Calculated properties

C6F15P [R-3, #148]
functional: HSE06+D3
lattice constant a: 13.46 angstrom
unit-cell parameter c: 10.72 angstrom
mass density: 2.297 g/cm3
⟨d_NN⟩: 1.366 angstrom
d_min(C–first shell): 1.331 angstrom
first-shell C bond distance (max.): 1.355 angstrom
observed: a = 13.459, c = 10.811 Å (100 K, diffraction)

Cu2SnS2Te [Imm2]
functional: PBEsol
lattice constant a: 3.990 angstrom
cell length b: 11.81 angstrom
unit-cell parameter c: 5.602 angstrom
mass density: 5.504 g/cm3
⟨d_NN⟩: 2.356 angstrom

Ga3In4As4Sb3 [R3m], +1% biaxial strain in the (0001) plane
functional: r2SCAN
lattice constant a: 4.374 angstrom
unit-cell parameter c: 73.78 angstrom
mass density: 5.435 g/cm3
⟨d_NN⟩: 2.576 angstrom
d_min(In–first shell): 2.647 angstrom
first-shell In bond distance (max.): 2.840 angstrom

Cs-K-Au-Bi compound Cs3K2AuBi2 [R-3m, #166]
functional: r2SCAN
lattice constant a: 6.330 angstrom
unit-cell parameter c: 29.99 angstrom
mass density: 5.228 g/cm3
⟨d_NN⟩: 3.388 angstrom
d_min(Cs–first shell): 3.751 angstrom
first-shell Cs bond distance (max.): 4.541 angstrom

sodium cadmium indium sulfide NaCd2InS4 [Fmm2, #42]
functional: PBEsol
lattice constant a: 8.516 angstrom
cell length b: 8.516 angstrom
unit-cell parameter c: 11.22 angstrom
mass density: 4.008 g/cm3
⟨d_NN⟩: 2.506 angstrom

zirconium cobalt nickel silicide Zr2CoNiSi2 [C2/m, #12], +0.75% [100] uniaxial strain
functional: r2SCAN
lattice constant a: 9.701 angstrom
cell length b: 3.590 angstrom
unit-cell parameter c: 5.088 angstrom
mass density: 6.678 g/cm3
⟨d_NN⟩: 2.465 angstrom
d_min(Co–first shell): 2.320 angstrom

In2Ga3P4As [R3m, #160]
functional: r2SCAN
lattice constant a: 4.005 angstrom
unit-cell parameter c: 49.44 angstrom
mass density: 4.625 g/cm3
⟨d_NN⟩: 2.428 angstrom

CsPdC2N2Br [I4/mmm, #139], under an applied pressure of 4 GPa
functional: HSE06
lattice constant a: 7.120 angstrom
unit-cell parameter c: 12.22 angstrom
mass density: 3.981 g/cm3
⟨d_NN⟩: 1.880 angstrom
d_min(C–first shell): 1.153 angstrom
first-shell C bond distance (max.): 1.153 angstrom